1. 1T-titanium diselenide [P3̄m1], Al_{Ti} defect, 1 out of 9: PBE+D3(BJ) electronic DOS in a window of about ±0.4 eV centered on the Fermi energy 0.293 states/eV per atom
2. NbAsP [Cm]: PBEsol average volume per atom 16.7 Å^3/atom
3. PbBr₂ (lead bromide) [Cmce], two-dimensional (2D) nanosheet, 3-layer: HSE06@PBE computed E_gap 3.37 eV [measured: bulk PbBr2 (Pnma): optical gap = 3.97 eV (8 K, polarized reflectance)]
4. NiAl₆ (112̄0) [R3̄m], thickness t = 4.2 Å: EAM (force field) γ_surf 1.22 J m-2
5. CdHgSSe (112̄0) [R3m], thickness t = 6.4 Å: HSE03 electron affinity (EA) 4.18 eV
6. PtNiSi [I-4m2]: PBEsol bulk elastic modulus 209 GPa
7. Ba₄SnPbO₈ [P2/m]: PBEsol (remark: doubtful: it includes the strain energy of another functional's geometry) E_f -2.14 eV atom⁻¹
8. GeS₂ (germanium disulfide) [P4₂/nmc], two-dimensional (2D) nanosheet, 1 layer thick: LDA VBM depth below vacuum 5.36 eV
9. MoPt₂ [Immm], neutral Pt_{Mo} defect, 27-atom cell, Pt-rich growth conditions: PBEsol energy of formation -0.09 eV
10. NbSb₂ (niobium diantimonide) [C2/m], (010) face, thickness t = 7.2 Å: WC (remark: doubtful: it includes the strain energy of another functional's geometry) γ_surf 1.48 J m-2
11. 2H-lead iodide, two-dimensional (2D) nanosheet, 3-layer: rVV10 electron affinity (EA) 4.09 eV
12. HfSiO₄ (hafnium silicate) [I4₁/amd], (110) face, thickness t = 4.7 Å: PBEsol computed E_gap 3.87 eV [measured: bulk HfSiO4 (amorphous): band gap = 6.0 eV]